DFT results

With hybrid DFT (HSE06), we obtain for orthorhombic BiInPb<sub>2</sub>S<sub>5</sub> [No. 36] (on the lattice of Ba2BiInS5) a computed energy band gap of 2.0 eV.

With DFT (r2SCAN), we obtain for WAu5Pd2 [Fmmm] a density of states within about 0.2 eV of the Fermi energy of 0.618 states/eV per atom.

Calculations on rhombohedral GeO<sub>6</sub>SnZn<sub>2</sub> [No. 146] with rigid-ion Morse (force field) yield a shear modulus (VRH average) of 108.9 GPa, an aggregate Young's modulus Y (VRH) of 278.5 GPa, an elastic modulus C<sub>11</sub> of 362.2 GPa, an elastic modulus C<sub>12</sub> of 133.1 GPa, an elastic modulus C<sub>13</sub> of 133.7 GPa and an elastic modulus C<sub>33</sub> of 363.9 GPa.

Calculations on cubic Co<sub>2</sub>CuSn [No. 225] with DFT-LDA yield an E<sub>f</sub> of 0.0 eV per atom.

With DFT (PBEsol), we obtain for M-Nb2O5 [I4/mmm] (+2% uniaxial strain along [110]) (remark: without LO-TO splitting) a highest-frequency Γ mode without LO–TO splitting of 987 cm-1. As measured, unstrained Nb2O5 (H, P2/m) has a highest zone-centre phonon of 995 cm⁻¹ (298 K).

With DFT (PBEsol), we obtain for RbSr2BiO5 [Immm] a computed energy band gap of 1.3 eV.

With vdW-DF3-opt2, we obtain for tetragonal BiScZr [No. 129] a softest optical mode frequency at q = 0 (negative if unstable) of 61.60 cm-1.

With DFT (r2SCAN), we obtain for KLiMg3O4 [Cm] a hole effective mass m<sub>h</sub>* harmonically averaged over directions of 3.226 m_e.

With vdW-DF-cx, we obtain for Ruddlesden-Popper Sr2SnO4 [I4/mmm] (at 6 GPa) a computed smallest direct gap of 3.510 eV. Measurements on Sr2SnO4 (Cmce) at ambient pressure find an optical gap of 4.6 eV (roughly, at an unstated temperature, by optical absorption).

Calculations on In7Te [Fm-3m] (+0.8% uniaxial strain along [111]) with PET-OMat-S (machine-learned potential) yield a ΔE vs. the undeformed cell of 0.166 meV per atom and an axial stress under uniaxial loading (tensile positive) of 0.232 GPa.

Calculations on trigonal Co<sub>7</sub>Ir<sub>2</sub>Ni [No. 156] (at 20 GPa) with DFT (PBEsol) yield a dilatation ΔV/V of -6.736 %.

With MACE-MPA-0 (machine-learned potential), we obtain for monoclinic Au<sub>2</sub>Ba<sub>4</sub>O [No. 11] a bulk modulus K of 18 GPa.

With MS0, we obtain for trigonal Ti<sub>2</sub>W<sub>7</sub> [No. 164] (+3.6% uniaxial strain along [1-100], other dimensions held) a density of states within about 0.2 eV of the Fermi energy of 0.700 states/eV per atom.

With MACE-MPA-0 (machine-learned potential), we obtain for trigonal O<sub>6</sub>Sn<sub>2</sub>Ti [No. 149] (remark: doubtful: a label or description may not fit the structure that was computed) an energy relative to the P-31m ordering with 67% unlike pairs of -45.94 meV per atom.

With DFT (r2SCAN), we obtain for hexagonal Al<sub>3</sub>C<sub>2</sub>NTi<sub>6</sub> [No. 182] (+1.5% biaxial strain in the (0001) plane, other dimensions held) an average distance from each atom to its closest neighbor of 2.299 Å, a smallest first-neighbour distance of aluminum of 2.876 Å and a longest center-to-vertex distance in the Al coordination polyhedron of 3.087 Å.

Calculations on hexagonal Cl<sub>2</sub>CsHgNO<sub>3</sub> [No. 194] (+0.5% biaxial strain in the (10-10) plane) with MACE-MPA-0 (machine-learned potential) yield an average volume per atom of 24 Å^3/atom.

With hybrid DFT (HSE06), we obtain for orthorhombic AlAs<sub>3</sub>Ga<sub>4</sub>P<sub>2</sub> [No. 44] (+2.4% biaxial strain in the (010) plane, other dimensions held) a computed energy band gap of 1.6 eV.

Calculations on monoclinic NbSSe<sub>5</sub>Sn<sub>2</sub> [No. 8] with rev-vdW-DF2 yield an average volume per atom of 25 Å^3/atom.

With r2SCAN+rVV10, we obtain for CoIn2 [Fddd] (at 7.5 GPa) a computed energy band gap of 0.0 eV.

Calculations on monoclinic N<sub>4</sub>Ti<sub>3</sub>V<sub>2</sub> [No. 12] with DFT (PBEsol) yield a computed energy band gap of 0.0 eV.

With DFT (r2SCAN), we obtain for WMo6 [C2/m] (+1.6% biaxial strain in the (001) plane, other dimensions held) a density of states within about 0.2 eV of the Fermi energy of 0.588 states/eV per atom, a ΔE vs. the undeformed cell of 14.88 meV per atom and an avg. in-plane stress (+ = tension) of 9.440 GPa.

With DFT (r2SCAN), we obtain for RuZrN2 [C2/m] an average volume per atom of 11 Å^3/atom.

With hybrid DFT (HSE06), we obtain for hexagonal CuLaPb [No. 186] (+1.5% biaxial strain in the (10-10) plane, other dimensions held) a density of states within about 0.2 eV of the Fermi energy of 0.144 states/eV per atom, a ΔE vs. the undeformed cell of 4.919 meV per atom and an avg. in-plane stress (+ = tension) of 1.984 GPa.

With HSE12s, we obtain for tetragonal CoGa<sub>4</sub>La<sub>2</sub>Ru<sub>3</sub> [No. 115] a computed energy band gap of 0.0 eV.